{"formula": "(100) gamma-P₃N₅ surface", "xc": "r2SCAN", "valence band maximum below the vacuum level [eV]": 7.75}
{"formula": "orthorhombic CuYCaO₃", "sg": "Pbcm", "xc": "r2SCAN", "calculated smallest direct band-gap energy Eg,dir [eV]": 3.17}
{"formula": "monoclinic W₂ZrO₇", "sg": "P2₁/c", "xc": "r2SCAN+rVV10", "cell volume per atom [Å3/atom]": 11.3}
{"formula": "hexagonal BeCN₂", "sg": "P6₃cm", "xc": "r2SCAN+rVV10", "cell volume per atom [Å3/atom]": 8.1}
{"formula": "tetragonal BeHg₃S₄", "sg": "I4̄2m", "xc": "r2SCAN+rVV10", "formation energy from the elements [eV per atom]": -0.44}
{"formula": "rhombohedral ordered ZnSe₀.₈S₀.₂", "sg": "R3m", "xc": "HSE06", "calculated smallest direct band-gap energy Eg,dir [eV]": 2.50, "calculated band gap including spin-orbit coupling [eV]": 2.36, "expt.": "ZnSe0.8S0.2 (P63mc): band gap 2.84 eV (nanostructure, UV-vis absorption edge)"}
{"formula": "rhombohedral ZnCo₄", "sg": "R3̄m", "xc": "r2SCAN", "modulus of elasticity in shear [GPa]": 86, "modulus of elasticity [GPa]": 224}
{"formula": "orthorhombic TiMnCaN₃", "sg": "Pmmn", "xc": "r2SCAN", "max. atomic moment [μB]": 2.82, "net magnetization [T]": 0.00, "magnetic energy difference ΔE = E_other − EFM (lowest-energy other order) [meV per magnetic atom]": -246}